## Co2GaBi (P4/nmm), no spin
r²SCAN results
volume: 17 Å³/atom

## BaLu$_{2}$Hf$_{4}$S$_{12}$ (C2/m)
r2SCAN+rVV10 results
volume: 27 Å³/atom

## thallium(I) arsenate (P6$_{3}$)
HSE results
volume: 24 Å³/atom

## Sc$_{2}$WO$_{6}$ (P312)
r2SCAN+U results
volume: 12 Å³/atom

## ordered Mg$_{0.25}$Hg$_{0.5}$Cd$_{0.25}$Te (I$\bar{4}$2m)
r2SCAN+rVV10 results
volume: 34 Å³/atom

## tungsten sulfoselenide (P$\bar{3}$m1)
r2SCAN+D4 results
volume: 19 Å³/atom

## Ni2Cr3O12 (P21/c)
r²SCAN results
volume: 13 Å³/atom

## LaCoGe (P4/nmm), spin-paired calculation
r²SCAN results
volume: 21 Å³/atom
experiment: LaCoGe (P4/nmm): volume = 20.60 Å³/atom (diffraction)

## BiCoGeO$_{5}$ (Pbam)
r2SCAN+U results
volume: 11 Å³/atom

## Sc$_{7}$RhO$_{12}$ (C2/c)
HSE results
volume: 12 Å³/atom

## ordered Cs$_{0.5}$Rb$_{0.5}$InF$_{3}$ (Pc)
r2SCAN+rVV10 results
volume: 20 Å³/atom

## VBO$_{4}$ (I$\bar{4}$)
r2SCAN+rVV10 results
volume: 13 Å³/atom